Calculated properties

- CsCr$_2$F$_6$ (#19): a learned potential, on a structure that the potential relaxed and DFT didn't V$_{MLIP}$ (MLIP-relaxed geometry, not DFT-relaxed) 17.48 Å3/atom, MLFF formation energy E$_{form}$ of the MLFF-optimised structure without DFT re-optimisation -2.898 eV atom⁻¹, machine-learned force field energy above the hull of competing phases (MLFF-optimised geometry, not optimised by DFT) 31 meV per atom
- CaBeVN$_3$ (#9): a learned potential, on a structure that the potential relaxed and DFT didn't V$_{MLIP}$ (MLIP-relaxed geometry, not DFT-relaxed) 11.35 Å3/atom, MLFF formation energy E$_{form}$ of the MLFF-optimised structure without DFT re-optimisation -1.042 eV atom⁻¹, machine-learned force field energy above the hull of competing phases (MLFF-optimised geometry, not optimised by DFT) 106 meV per atom
- Sm$_4$Mg$_{14}$Ni$_3$Cd$_3$ (#6): a learned potential, on a structure that the potential relaxed and DFT didn't V$_{MLIP}$ (MLIP-relaxed geometry, not DFT-relaxed) 22.25 Å3/atom
- Li3Ni2GaGe2 (R3m): a learned potential, on a structure that the potential relaxed and DFT didn't V$_{MLIP}$ (MLIP-relaxed geometry, not DFT-relaxed) 12.39 Å3/atom, MLFF formation energy E$_{form}$ of the MLFF-optimised structure without DFT re-optimisation -0.370 eV atom⁻¹, machine-learned force field energy above the hull of competing phases (MLFF-optimised geometry, not optimised by DFT) 34 meV per atom
- NiMn$_2$Cr$_2$S$_6$ (#164): a learned potential, on a structure that the potential relaxed and DFT didn't V$_{MLIP}$ (MLIP-relaxed geometry, not DFT-relaxed) 16.71 Å3/atom, MLFF formation energy E$_{form}$ of the MLFF-optimised structure without DFT re-optimisation -0.815 eV atom⁻¹, machine-learned force field energy above the hull of competing phases (MLFF-optimised geometry, not optimised by DFT) 107 meV per atom
- K3GaH6 (Fm-3m): a learned potential, on a structure that the potential relaxed and DFT didn't V$_{MLIP}$ (MLIP-relaxed geometry, not DFT-relaxed) 14.94 Å3/atom, MLFF formation energy E$_{form}$ of the MLFF-optimised structure without DFT re-optimisation -0.130 eV atom⁻¹, machine-learned force field energy above the hull of competing phases (MLFF-optimised geometry, not optimised by DFT) 108 meV per atom
- TlAl$_2$TeBr$_5$ (#2): a learned potential, on a structure that the potential relaxed and DFT didn't V$_{MLIP}$ (MLIP-relaxed geometry, not DFT-relaxed) 33.65 Å3/atom, MLFF formation energy E$_{form}$ of the MLFF-optimised structure without DFT re-optimisation -1.106 eV atom⁻¹, machine-learned force field energy above the hull of competing phases (MLFF-optimised geometry, not optimised by DFT) 20 meV per atom
- NaSiBO$_4$ (#82): a learned potential, on a structure that the potential relaxed and DFT didn't V$_{MLIP}$ (MLIP-relaxed geometry, not DFT-relaxed) 10.58 Å3/atom, MLFF formation energy E$_{form}$ of the MLFF-optimised structure without DFT re-optimisation -2.860 eV atom⁻¹, machine-learned force field energy above the hull of competing phases (MLFF-optimised geometry, not optimised by DFT) 8 meV per atom [expt.: NaSiBO4 (P63): volume 10.25 Å³/atom (diffraction)]
- Be$_2$GaBS$_5$ (#1): a learned potential, on a structure that the potential relaxed and DFT didn't V$_{MLIP}$ (MLIP-relaxed geometry, not DFT-relaxed) 15.90 Å3/atom, MLFF formation energy E$_{form}$ of the MLFF-optimised structure without DFT re-optimisation -0.934 eV atom⁻¹, machine-learned force field energy above the hull of competing phases (MLFF-optimised geometry, not optimised by DFT) 43 meV per atom
- Pb$_2$OsO$_5$ (#15): a learned potential, on a structure that the potential relaxed and DFT didn't V$_{MLIP}$ (MLIP-relaxed geometry, not DFT-relaxed) 13.57 Å3/atom, MLFF formation energy E$_{form}$ of the MLFF-optimised structure without DFT re-optimisation -1.077 eV atom⁻¹, machine-learned force field energy above the hull of competing phases (MLFF-optimised geometry, not optimised by DFT) 17 meV per atom
- BaMnO$_2$ (#15): a learned potential, on a structure that the potential relaxed and DFT didn't V$_{MLIP}$ (MLIP-relaxed geometry, not DFT-relaxed) 17.06 Å3/atom, MLFF formation energy E$_{form}$ of the MLFF-optimised structure without DFT re-optimisation -2.364 eV atom⁻¹, machine-learned force field energy above the hull of competing phases (MLFF-optimised geometry, not optimised by DFT) 134 meV per atom
- Li$_{14}$Si$_3$O$_{13}$ (#5): a learned potential, on a structure that the potential relaxed and DFT didn't V$_{MLIP}$ (MLIP-relaxed geometry, not DFT-relaxed) 9.29 Å3/atom, MLFF formation energy E$_{form}$ of the MLFF-optimised structure without DFT re-optimisation -2.539 eV atom⁻¹, machine-learned force field energy above the hull of competing phases (MLFF-optimised geometry, not optimised by DFT) 85 meV per atom
- Mn2CoGe2 (Pmma): a learned potential, on a structure that the potential relaxed and DFT didn't V$_{MLIP}$ (MLIP-relaxed geometry, not DFT-relaxed) 13.95 Å3/atom, MLFF formation energy E$_{form}$ of the MLFF-optimised structure without DFT re-optimisation -0.174 eV atom⁻¹, machine-learned force field energy above the hull of competing phases (MLFF-optimised geometry, not optimised by DFT) 46 meV per atom
- NbNiB2 (Pnma): a learned potential, on a structure that the potential relaxed and DFT didn't V$_{MLIP}$ (MLIP-relaxed geometry, not DFT-relaxed) 9.55 Å3/atom, MLFF formation energy E$_{form}$ of the MLFF-optimised structure without DFT re-optimisation -0.626 eV atom⁻¹, machine-learned force field energy above the hull of competing phases (MLFF-optimised geometry, not optimised by DFT) 17 meV per atom
- Ce$_2$W$_9$O$_{28}$ (#139): a learned potential, on a structure that the potential relaxed and DFT didn't V$_{MLIP}$ (MLIP-relaxed geometry, not DFT-relaxed) 13.21 Å3/atom, MLFF formation energy E$_{form}$ of the MLFF-optimised structure without DFT re-optimisation -2.403 eV atom⁻¹, machine-learned force field energy above the hull of competing phases (MLFF-optimised geometry, not optimised by DFT) 53 meV per atom
- Bi$_4$Fe$_3$SbO$_{13}$ (#160): a learned potential, on a structure that the potential relaxed and DFT didn't V$_{MLIP}$ (MLIP-relaxed geometry, not DFT-relaxed) 12.87 Å3/atom, MLFF formation energy E$_{form}$ of the MLFF-optimised structure without DFT re-optimisation -1.362 eV atom⁻¹, machine-learned force field energy above the hull of competing phases (MLFF-optimised geometry, not optimised by DFT) 125 meV per atom
- Dy$_4$Ir$_7$Sn$_6$ (#229): a learned potential, on a structure that the potential relaxed and DFT didn't V$_{MLIP}$ (MLIP-relaxed geometry, not DFT-relaxed) 19.18 Å3/atom, MLFF formation energy E$_{form}$ of the MLFF-optimised structure without DFT re-optimisation -0.803 eV atom⁻¹, machine-learned force field energy above the hull of competing phases (MLFF-optimised geometry, not optimised by DFT) -55 meV per atom
- Li$_5$Mn$_5$O$_{12}$ (#8): a learned potential, on a structure that the potential relaxed and DFT didn't V$_{MLIP}$ (MLIP-relaxed geometry, not DFT-relaxed) 9.56 Å3/atom, MLFF formation energy E$_{form}$ of the MLFF-optimised structure without DFT re-optimisation -2.031 eV atom⁻¹, machine-learned force field energy above the hull of competing phases (MLFF-optimised geometry, not optimised by DFT) 108 meV per atom
- MgFeCo$_2$ (#225): a learned potential, on a structure that the potential relaxed and DFT didn't V$_{MLIP}$ (MLIP-relaxed geometry, not DFT-relaxed) 12.21 Å3/atom, MLFF formation energy E$_{form}$ of the MLFF-optimised structure without DFT re-optimisation 0.059 eV atom⁻¹, machine-learned force field energy above the hull of competing phases (MLFF-optimised geometry, not optimised by DFT) 118 meV per atom
- MgH8SO8 (P1): a learned potential, on a structure that the potential relaxed and DFT didn't V$_{MLIP}$ (MLIP-relaxed geometry, not DFT-relaxed) 8.92 Å3/atom, MLFF formation energy E$_{form}$ of the MLFF-optimised structure without DFT re-optimisation -1.497 eV atom⁻¹, machine-learned force field energy above the hull of competing phases (MLFF-optimised geometry, not optimised by DFT) 23 meV per atom [expt.: MgH8SO8 (P21/c): volume 8.84 Å³/atom (diffraction); MgH8SO8 (P21/c): formation enthalpy -595.5 kcal/mol]
- ScAl$_2$ (#63): a learned potential, on a structure that the potential relaxed and DFT didn't V$_{MLIP}$ (MLIP-relaxed geometry, not DFT-relaxed) 18.37 Å3/atom, MLFF formation energy E$_{form}$ of the MLFF-optimised structure without DFT re-optimisation -0.333 eV atom⁻¹, machine-learned force field energy above the hull of competing phases (MLFF-optimised geometry, not optimised by DFT) 163 meV per atom [expt.: ScAl2 (Fd-3m): formation enthalpy -141.6 kJ/mol (reaction calorimetry)]
- Tb$_2$NiAl$_6$ (#139): a learned potential, on a structure that the potential relaxed and DFT didn't V$_{MLIP}$ (MLIP-relaxed geometry, not DFT-relaxed) 19.07 Å3/atom, MLFF formation energy E$_{form}$ of the MLFF-optimised structure without DFT re-optimisation -0.511 eV atom⁻¹, machine-learned force field energy above the hull of competing phases (MLFF-optimised geometry, not optimised by DFT) 56 meV per atom
- K$_2$CoO$_2$ (#15): a learned potential, on a structure that the potential relaxed and DFT didn't V$_{MLIP}$ (MLIP-relaxed geometry, not DFT-relaxed) 19.01 Å3/atom, MLFF formation energy E$_{form}$ of the MLFF-optimised structure without DFT re-optimisation -1.306 eV atom⁻¹, machine-learned force field energy above the hull of competing phases (MLFF-optimised geometry, not optimised by DFT) 83 meV per atom
- Zr$_2$AlAs$_2$ (#164): a learned potential, on a structure that the potential relaxed and DFT didn't V$_{MLIP}$ (MLIP-relaxed geometry, not DFT-relaxed) 20.84 Å3/atom, MLFF formation energy E$_{form}$ of the MLFF-optimised structure without DFT re-optimisation -0.530 eV atom⁻¹, machine-learned force field energy above the hull of competing phases (MLFF-optimised geometry, not optimised by DFT) 546 meV per atom
- MnSb2S4 (P21/m): a learned potential, on a structure that the potential relaxed and DFT didn't V$_{MLIP}$ (MLIP-relaxed geometry, not DFT-relaxed) 22.44 Å3/atom, MLFF formation energy E$_{form}$ of the MLFF-optimised structure without DFT re-optimisation -0.473 eV atom⁻¹, machine-learned force field energy above the hull of competing phases (MLFF-optimised geometry, not optimised by DFT) 79 meV per atom [expt.: MnSb2S4 (Pnma): volume 22.45 Å³/atom (diffraction)]
- ScNi2Sn (P63/mmc): a learned potential, on a structure that the potential relaxed and DFT didn't V$_{MLIP}$ (MLIP-relaxed geometry, not DFT-relaxed) 15.72 Å3/atom, MLFF formation energy E$_{form}$ of the MLFF-optimised structure without DFT re-optimisation -0.591 eV atom⁻¹, machine-learned force field energy above the hull of competing phases (MLFF-optimised geometry, not optimised by DFT) 37 meV per atom [expt.: ScNi2Sn (Fm-3m): volume 15.10 Å³/atom (diffraction)]
- Ba2Ga3Ge9 (Ia-3d): a learned potential, on a structure that the potential relaxed and DFT didn't V$_{MLIP}$ (MLIP-relaxed geometry, not DFT-relaxed) 24.83 Å3/atom, MLFF formation energy E$_{form}$ of the MLFF-optimised structure without DFT re-optimisation -0.178 eV atom⁻¹, machine-learned force field energy above the hull of competing phases (MLFF-optimised geometry, not optimised by DFT) 130 meV per atom
- Li8B2O7 (P-1): a learned potential, on a structure that the potential relaxed and DFT didn't V$_{MLIP}$ (MLIP-relaxed geometry, not DFT-relaxed) 8.53 Å3/atom, MLFF formation energy E$_{form}$ of the MLFF-optimised structure without DFT re-optimisation -2.361 eV atom⁻¹, machine-learned force field energy above the hull of competing phases (MLFF-optimised geometry, not optimised by DFT) 99 meV per atom
- LuCo$_3$Ni$_2$ (#191): a learned potential, on a structure that the potential relaxed and DFT didn't V$_{MLIP}$ (MLIP-relaxed geometry, not DFT-relaxed) 13.26 Å3/atom, MLFF formation energy E$_{form}$ of the MLFF-optimised structure without DFT re-optimisation -0.201 eV atom⁻¹, machine-learned force field energy above the hull of competing phases (MLFF-optimised geometry, not optimised by DFT) 51 meV per atom
- SrRuN$_2$ (#123): a learned potential, on a structure that the potential relaxed and DFT didn't V$_{MLIP}$ (MLIP-relaxed geometry, not DFT-relaxed) 14.04 Å3/atom, MLFF formation energy E$_{form}$ of the MLFF-optimised structure without DFT re-optimisation -0.254 eV atom⁻¹, machine-learned force field energy above the hull of competing phases (MLFF-optimised geometry, not optimised by DFT) 88 meV per atom
- Bi$_2$Ni$_2$Cr$_2$O$_{11}$ (#150): a learned potential, on a structure that the potential relaxed and DFT didn't V$_{MLIP}$ (MLIP-relaxed geometry, not DFT-relaxed) 13.25 Å3/atom, MLFF formation energy E$_{form}$ of the MLFF-optimised structure without DFT re-optimisation -1.381 eV atom⁻¹, machine-learned force field energy above the hull of competing phases (MLFF-optimised geometry, not optimised by DFT) 87 meV per atom
- Li$_7$Sn$_2$SbO$_{10}$ (#12): a learned potential, on a structure that the potential relaxed and DFT didn't V$_{MLIP}$ (MLIP-relaxed geometry, not DFT-relaxed) 9.61 Å3/atom, MLFF formation energy E$_{form}$ of the MLFF-optimised structure without DFT re-optimisation -2.142 eV atom⁻¹, machine-learned force field energy above the hull of competing phases (MLFF-optimised geometry, not optimised by DFT) 17 meV per atom